First-principles data

According to r²SCAN+rVV10, NaTl2InF6 in Fm-3m has a formation energy of -2.6 eV/atom. At the DFT (r2SCAN) level, YMnAs2 in R-3m shows a formation energy of -0.9 eV/atom. According to DFT (r2SCAN), monoclinic WMn2FeB4 in Pm has a formation energy of -0.4 eV/atom. According to DFT (r2SCAN), hexagonal Lu2Os3Ir in P63/mmc has a formation energy of -0.5 eV/atom. According to DFT (r2SCAN), cubic GdRh in Pm-3m has a formation energy of -0.8 eV/atom. When GdRh (Pm-3m) is measured, the formation enthalpy is -144.8 kJ/mol (powder, direct synthesis calorimetry). According to r²SCAN+rVV10, orthorhombic ZnMnS2 in Pna21 has a formation energy of -1.0 eV/atom. According to PBE0, SrHfO3 in R-3 has a formation energy of -3.4 eV/atom. When SrHfO3 (monoclinic) is measured, the formation enthalpy is -1827 kJ/mol. At the r²SCAN+U+rVV10 level, orthorhombic FeBr2 in Pnnm shows a formation energy of -0.8 eV/atom. In the lab, FeBr2 (P-3m1) shows a formation enthalpy of -248.9 kJ/mol (298.15 K, solution calorimetry).